Calculated properties

## MgCu2SiSe4 (Pmn21, no. 31), antimony-on-selenium substitution (site 1 of 3), 1 in every 16 substituted
B3LYP results
remark: doubtful
theoretical largest spacing between adjacent energy levels near the Fermi level: 0.940 eV

## MoGa3 (P42/mnm, no. 136)
HSE06 hybrid DFT results
theoretical largest spacing between adjacent energy levels near the Fermi level: 0.504 eV
theoretical energy of the lowest unoccupied state relative to the highest occupied state: 0.504 eV

## CuGaSiO4 (I212121, no. 24)
sX-LDA results
theoretical largest spacing between adjacent energy levels near the Fermi level: 2.780 eV
theoretical energy of the lowest unoccupied state relative to the highest occupied state: 2.780 eV

## mercuric selenide (P42/mnm, no. 136)
ωB97X results
remark: doubtful
theoretical largest spacing between adjacent energy levels near the Fermi level: 2.488 eV
theoretical energy of the lowest unoccupied state relative to the highest occupied state: 2.488 eV
measured: HgSe (F-43m): band gap 0.0 eV (zero-gap material)

## Rb2KAu3Bi2 (R-3m, no. 166)
MVS results
theoretical largest spacing between adjacent energy levels near the Fermi level: 1.359 eV
theoretical energy of the lowest unoccupied state relative to the highest occupied state: 1.359 eV

## Na2RhF6 (P-31m, no. 162), neutral hydrogen in an interstitial position, 27 atoms/cell
DFT-LDA results
theoretical largest spacing between adjacent energy levels near the Fermi level: 1.526 eV
theoretical energy of the lowest unoccupied state relative to the highest occupied state: 0.000 eV

## Mg3Zn5S5Se3 (P3m1, no. 156)
LC-ωPBE results
theoretical largest spacing between adjacent energy levels near the Fermi level: 7.327 eV
theoretical energy of the lowest unoccupied state relative to the highest occupied state: 7.327 eV

## GaAl3P2Sb2 (Cm, no. 8)
r2SCAN meta-GGA results
theoretical largest spacing between adjacent energy levels near the Fermi level: 0.858 eV
theoretical energy of the lowest unoccupied state relative to the highest occupied state: 0.858 eV

## M-YTaO4 (C2/c), V substituting for Ta, 1 in 4
DFT-LDA results
theoretical largest spacing between adjacent energy levels near the Fermi level: 2.763 eV
theoretical energy of the lowest unoccupied state relative to the highest occupied state: 2.763 eV
measured: undoped YTaO4 (C2/c): band gap 5.0 eV (transmittance)

## CaYO2Cl (C2/m, no. 12)
HISS results
theoretical largest spacing between adjacent energy levels near the Fermi level: 6.293 eV
theoretical energy of the lowest unoccupied state relative to the highest occupied state: 6.293 eV

## InGa7TeSe7 (P1), neutral Se vacancy (site 5 of 7), 32-atom cell
GW (G₀W₀@r2SCAN) results
theoretical largest spacing between adjacent energy levels near the Fermi level: 0.817 eV
theoretical energy of the lowest unoccupied state relative to the highest occupied state: 0.817 eV

## K2NaInBr4 (P2/m, no. 10)
DFT-LDA results
theoretical largest spacing between adjacent energy levels near the Fermi level: 2.753 eV
theoretical energy of the lowest unoccupied state relative to the highest occupied state: 2.753 eV

## In3Ga5N8 (Pm, no. 6), neutral nitrogen monovacancy (site 6 of 8), 32 atoms/cell
HSE06 hybrid DFT results
theoretical largest spacing between adjacent energy levels near the Fermi level: 2.123 eV
theoretical energy of the lowest unoccupied state relative to the highest occupied state: 0.000 eV

## SrMg2Ti2O7 (Imm2), neutral O vacancy (next to 1 Mg and 2 Ti), 24-atom cell
HSE06 hybrid DFT results
remark: doubtful: the moment doesn't fit the electron count, so bands are partly filled on this k-mesh
theoretical largest spacing between adjacent energy levels near the Fermi level: 2.428 eV
theoretical energy of the lowest unoccupied state relative to the highest occupied state: 0.000 eV
total magnetization of the cell: 1.5 μB
maximum site-projected spin moment: 0.334 μB

## Ca3Y3AgS8 (R-3m, no. 166)
RS-DDH results
theoretical largest spacing between adjacent energy levels near the Fermi level: 1.371 eV
theoretical energy of the lowest unoccupied state relative to the highest occupied state: 1.371 eV

## RhTeBr (P3m1, no. 156), manganese-on-rhodium substitution, 1 in every 9 substituted
HSE06 hybrid DFT results
remark: doubtful
theoretical largest spacing between adjacent energy levels near the Fermi level: 0.428 eV

## KHgC2N2I (Cmcm, no. 63)
HISS+SOC results
theoretical largest spacing between adjacent energy levels near the Fermi level: 3.525 eV
theoretical energy of the lowest unoccupied state relative to the highest occupied state: 3.525 eV

## Cs2MgI4 (I4/mmm, no. 139)
BEEF-vdW results
theoretical largest spacing between adjacent energy levels near the Fermi level: 2.672 eV
theoretical energy of the lowest unoccupied state relative to the highest occupied state: 2.672 eV

## wurtzite-stannite Cu2CdSiS4
HSE06 hybrid DFT results
theoretical largest spacing between adjacent energy levels near the Fermi level: 2.366 eV
theoretical energy of the lowest unoccupied state relative to the highest occupied state: 2.366 eV
measured: band gap 2.52 eV (powder, UV/Vis/NIR diffuse reflectance)

## Cd3S2Se (R3, no. 146)
vdW-DF2 results
theoretical largest spacing between adjacent energy levels near the Fermi level: 0.406 eV
theoretical energy of the lowest unoccupied state relative to the highest occupied state: 0.406 eV

## Ag5SnP2Se8 (P1, no. 1), large pair separation
HSE06 hybrid DFT results
theoretical largest spacing between adjacent energy levels near the Fermi level: 1.131 eV
theoretical energy of the lowest unoccupied state relative to the highest occupied state: 1.131 eV

## Cd3ZnSeTe3 (Pm, no. 6)
HSEsol results
theoretical largest spacing between adjacent energy levels near the Fermi level: 1.453 eV
theoretical energy of the lowest unoccupied state relative to the highest occupied state: 1.453 eV

## Au2ZnAt4 (P-42m)
mBEEF results
theoretical largest spacing between adjacent energy levels near the Fermi level: 0.384 eV
theoretical energy of the lowest unoccupied state relative to the highest occupied state: 0.384 eV

## AgInPtO4 (Imma), Ni substituting for Ag, 1 in 4
r2SCAN-L results
remark: doubtful: the moment doesn't fit the electron count, so bands are partly filled on this k-mesh
theoretical largest spacing between adjacent energy levels near the Fermi level: 0.358 eV
theoretical energy of the lowest unoccupied state relative to the highest occupied state: 0.000 eV